| compound | space group | system | measured | theory | remark | result |
|---|---|---|---|---|---|---|
| gahnite (Al₂ZnO₄) | - | -1% isotropic strain within the (001) plane | - | PET-MAD-S 1.6 (machine-learned potential) | - | energy difference ΔE with respect to the unstrained lattice 1.694 meV per atom; average in-plane stress (tensile positive) -2.909 GPa |
| cubic Cu₄NbLi | F-43m, cubic | - | - | PET-OMat-S (machine-learned potential) | - | volume per atom 13 Å^3/atom |
| cubic YKFr₂Cl₆ | Fm-3m, cubic | - | - | r²SCAN+SOC | - | formation energy per atom -2.5 eV atom⁻¹ |
| triclinic Ga₄In₂NP₄As | P1, triclinic | - | - | HSE06 | - | formation energy per atom -0.4 eV atom⁻¹ |
| tetragonal ordered In₀.₂₅Al₀.₇₅Sb | I-42m, tetragonal | -1% isotropic strain within the (100) plane | - | HSE06 | - | calculated minimum direct band gap 1.736 eV |
| wolframite TaInO₄ | - | -1% isotropic strain within the (001) plane | unstrained TaInO4 (P2/c): volume = 11.98 Å³/atom (diffraction) | r2SCAN | - | volume per atom 12 Å^3/atom |
| LiScTe2 | P-3m1 | - | - | PBEsol | - | highest Gamma-point phonon wavenumber of the calculated cell 314.4 cm-1 |
| trigonal VMo₃Hf₂C₆ | P3m1, trigonal | - | - | r2SCAN | - | density ρ 9.888 g/cm3; nearest-neighbor distance averaged over all atoms 2.182 Å; unit cell dimension a 3.120 Å; lattice parameter c 15.29 Å; average nearest-neighbor distance at the 6-coordinate Mo site 2.197 Å |
| trigonal BiYO₂S | P3m1, trigonal | - | - | r2SCAN | - | volume per atom 17 Å^3/atom |
| orthorhombic Co₂ScHf₃ | Fmm2, orthorhombic | - | - | r2SCAN | - | average DOS within approximately ±0.4 eV of the Fermi level 0.959 states/eV per atom; highest Gamma-point phonon wavenumber of the calculated cell 240.8 cm-1; alloy formation enthalpy from the I4/mcm parent compounds Sc₂Co and Hf₂Co 16.98 meV per atom |
| orthorhombic AsAlNP | P222₁, orthorhombic | - | - | PBEsol | - | calculated bandgap energy 0.0 eV |
| DySBr | Pmmn | - | - | rVV10 | - | magnetic moment per atom 1.7 μ_B/atom |
| tetragonal InScY₂N₄ | P4/mmm, tetragonal | - | - | HSE06 | - | calculated minimum direct band gap 0.952 eV |
| hexagonal Cs₆Br₅Cl | P-62m, hexagonal | - | - | AM05 | - | calculated bandgap energy 4.4 eV |
| tetragonal SnZnMn | P4/nmm, tetragonal | - | - | r²SCAN-L | not the ground state | magnetic moment per atom 1.1 μ_B/atom |
| YIrAl4Si2 | P4/mmm | - | - | HSE06 | without LO-TO splitting | top zone-centre optical mode 474 cm-1 |
| orthorhombic Cd₂Mg₂STe₃ | Pmm2, orthorhombic | - | - | rVV10+SOC | - | volume per atom 32 Å^3/atom |
| cubic TiNH | F-43m, cubic | strained +1.5% in shear between [001] and [110] | - | PET-OMat-S (machine-learned potential) | - | energy difference ΔE with respect to the unstrained lattice 0.584 meV per atom; shear stress component 1.522 GPa |
| ErRh2PtB | P4/mmm | - | - | PET-OMat-S (machine-learned potential) | - | volume per atom 15 Å^3/atom |
| rhombohedral ZrSnCl₆ | R-3, rhombohedral | - | - | HSE06 | - | calculated bandgap energy 3.2 eV |
| cubic Ti₆SiAs | Pm-3, cubic | - | - | HSE06 | - | average DOS within approximately ±0.2 eV of the Fermi level 1.062 states/eV per atom |
| trigonal Zn₂HgCdSe₄ | P3m1, trigonal | under 2 GPa pressure | - | PET-OMat-S (machine-learned potential) | without LO-TO splitting | top zone-centre optical mode 224 cm-1 |
| tetragonal SnTa₂ | I4/mmm, tetragonal | - | - | PBEsol | - | resistivity–mean free path product in the basal plane 17.56 10⁻¹⁶ Ω m²; ρ × λ parallel to the c axis 13.64 10⁻¹⁶ Ω m² |
| hexagonal CdCaNH | P6₃mc, hexagonal | - | - | MS-B86bl | - | average electron effective mass 0.25 mₑ |